| formula | symmetry | system | theory | remark | result | experiment |
|---|---|---|---|---|---|---|
| SnGeS<sub>2</sub>Se<sub>2</sub> | No. 6 | free-standing 2D crystal, 1L | SCAN | doubtful | electron affinity 5.8 eV | - |
| La3Al11 | C2/m | neutral La vacancy (site 2 of 2), 28-atom cell, La-rich | r2SCAN+D3(BJ) | doubtful: it includes the strain energy of another functional's geometry | ΔE<sub>f</sub> 3.7 eV | - |
| CsK3Ag2Bi2 | Pm | - | SevenNet-0 (machine-learned potential) | - | bulk modulus 13 GPa | - |
| NbWS<sub>3</sub>Te | No. 156 | substitutional bismuth on the tellurium site, +0.8% biaxial strain in the (0001) plane (indexed on the ordered cell), 1 in 4 | MACE-MPA-0 (machine-learned potential) | doubtful: it includes the strain energy of another functional's geometry | energy of substitution 0.7 eV | - |
| Ag<sub>2</sub>Nb<sub>2</sub>N<sub>3</sub>F<sub>3</sub> | No. 5 | - | DFT (PBEsol) | - | unit-cell edge length a 9.752 Å; unit-cell parameter b 5.531 Å; lattice constant c 5.854 Å; β (conventional cell) 126.2 degrees | - |
| yttrium orthovanadate (YVO<sub>4</sub>) | No. 141 | (110) surface plane, 7.5 Å thick layer | DFT (PBEsol) | - | γ<sub>surf</sub> 0.8 J/m2 | - |
| B<sub>2</sub>SbP | No. 115 | - | GLLB-SC | - | theoretical energy band gap 0.9 eV | - |
| LiC (lithium carbide) | No. 71 | substitutional nitrogen on the carbon site, 1/16 substitution | HSE06 hybrid DFT | doubtful | net spin magnetization integrated over the cell 0.250 Bohr magnetons; largest local magnetic moment (spin contribution) 0.032 Bohr magnetons | - |
| CoCuAl2 | P4/mmm | neutral Cu-on-Co antisite, 32-atom cell, from the pure elements | PW91 | doubtful: it includes the strain energy of another functional's geometry | ΔE<sub>f</sub> 0.9 eV | - |
| SnPt2S6 | P-31m | sheet, 1 layer | HSE06@PBE | - | ionization energy 7.0 eV | - |
| GaAlO3 | R3c | - | PET-OMat-S+D3(BJ) (machine-learned potential) | - | mean atomic volume 9 Å³ per atom | - |
| sodium chloride (NaCl) | No. 166 | - | DFT (PBEsol) | - | unit-cell edge length a 3.956 Å; lattice constant c 9.687 Å; crystal density 2.217 g/cm3; average nearest-neighbor distance ⟨d<sub>NN</sub>⟩ 2.797 Å; avg. distance from Cl to its 6 NNs 2.797 Å | NaCl (halite, Fm-3m): density 2150 kg/m³ |
| ordered InAs<sub>0.2</sub>Sb<sub>0.8</sub> | No. 160 | - | DFT (PBE) | - | unit-cell edge length a 4.632 Å; lattice constant c 56.70 Å | - |
| NbMoSe<sub>2</sub>Te<sub>2</sub> | No. 156 | substitutional aluminum on the molybdenum site, 1/4 substitution | DFT (PBE) | doubtful: it includes the strain energy of another functional's geometry | energy of substitution 1.4 eV | - |
| alpha-magnesium bismuthide | - | (11-20) surface plane, 4.7 Å thick layer | r2SCAN meta-GGA | - | ionization energy 4.7 eV | - |
| CsCu2Br3 | Cmcm | - | HSE06 hybrid DFT | - | theoretical maximum bandgap in the neighbourhood of the Fermi energy 3.344 eV; theoretical electronic gap between occupied and empty levels 3.344 eV | optical gap 3.89 eV (powder, photoluminescence excitation peak at room temperature) |
| rock-salt tin selenide | - | (001) surface plane, 12.0 Å thick layer | DFT (PBEsol) | doubtful: it includes the strain energy of another functional's geometry | γ<sub>surf</sub> 0.2 J/m2 | - |
| HfNbZr<sub>4</sub>Ti<sub>2</sub>Si<sub>8</sub> | No. 6 | - | PET-OMAD-S (machine-learned potential) | - | mean atomic volume 16 Å³ per atom | - |
| Ge<sub>2</sub>Si | No. 12 | neutral germanium vacancy (site 3 of 4), 36-site supercell, μ_Si at the Si-rich limit | DFT (PBEsol) | - | ΔE<sub>f</sub> 2.6 eV | - |
| Pt4SSe4Te3 | P3m1 | neutral Pt vacancy (next to 6 Te), 36-atom cell | PBE+D3(BJ) | - | near-Fermi-level density of states (DOS, window half-width ≈ 0.4 eV) 0.362 states/eV per atom | - |
| L12-ordered Fe<sub>3</sub>Pt | - | - | WC | doubtful | ⟨v<sub>F</sub>⟩ 2.956 10⁵ m/s | - |
| Al<sub>2</sub>PCl<sub>2</sub>Br | No. 10 | substitutional titanium on the aluminum site (next to 2 Br, 1 Cl and 1 P), 1/8 substitution | r2SCAN+D3(BJ) | - | net spin magnetization integrated over the cell 1 Bohr magnetons; largest local magnetic moment (spin contribution) 0.751 Bohr magnetons | - |
| cubic boron arsenide | No. 216 | - | DFT (PBEsol) | - | shear modulus (VRH average) 127.9 GPa; E<sub>VRH</sub> 294.6 GPa; second-order elastic constant C<sub>11</sub> 277.0 GPa; second-order elastic constant C<sub>12</sub> 72.91 GPa; second-order elastic constant C<sub>44</sub> 148.8 GPa; ν<sub>VRH</sub> 0.152 | shear modulus 128 GPa (zinc blende, single crystal, from measured elastic constants), Young's modulus 388 GPa (cubic, single crystal), C11 285 GPa (cubic, single crystal, 298 K), C12 79.5 GPa (cubic, single crystal, 298 K), C44 149 GPa (cubic, single crystal, 298 K), Poisson's ratio 0.22 (cubic) |
| MgZn<sub>3</sub>Si<sub>4</sub>N<sub>8</sub> | No. 166 | - | DFT (PBE) | - | crystal density 5.277 g/cm3; average nearest-neighbor distance ⟨d<sub>NN</sub>⟩ 1.995 Å; unit-cell edge length a 5.687 Å; lattice constant c 14.99 Å; avg. distance from Zn to its 6 NNs 2.213 Å; avg. distance from Mg to its 6 NNs 2.209 Å | - |